Calculated properties

Compound, Space group, Method, Cell volume per atom [Å³ per atom], expt.
Ba2SrC6F5, #156, r2SCAN meta-GGA, 13.2, -
CoSbTe, P213, r2SCAN meta-GGA, 20.3, -
YMoB4, Pbam, HSE06 hybrid DFT, 10.4, volume 10.51 Å³/atom (diffraction)
K2BiIrO6, Fm-3m, r2SCAN meta-GGA, 14.8, -
NaMoO2(BrO4), #18, r2SCAN+rVV10, 13.3, -
KNaScInO4, #11, r2SCAN meta-GGA, 13.0, -
Zn2GaAl3, P63/mmc, optB86b-vdW, 16.1, -
indium aluminum phosphide (In4Al3P7), #44, r2SCAN meta-GGA, 23.3, -
chromium technetium carbide (CrTc2C2), #194, DFT (PBEsol), 9.9, -
bismuth titanium oxide (Bi3TiO7), #20, r2SCAN meta-GGA, 14.0, -
Cs3TlCu4Ge4Se12, #103, HSE06 hybrid DFT, 31.6, -
Si2O(BO3)2, #150, r2SCAN meta-GGA, 13.1, -
manganese aluminum silicide (Mn3Al2Si4), #139, r2SCAN meta-GGA, 11.8, -
magnesium scandium sulfide (Mg2ScS3), #164, r2SCAN+rVV10, 17.5, -
Mg4RhPd intermetallic, #97, r2SCAN meta-GGA, 18.6, -
LiHoMgWN4, #33, r2SCAN meta-GGA, 13.6, -
Bi3SbS6, #7, r2SCAN+rVV10, 28.7, -
bismuth arsenide (Bi3As), #166, r2SCAN+rVV10, 31.8, -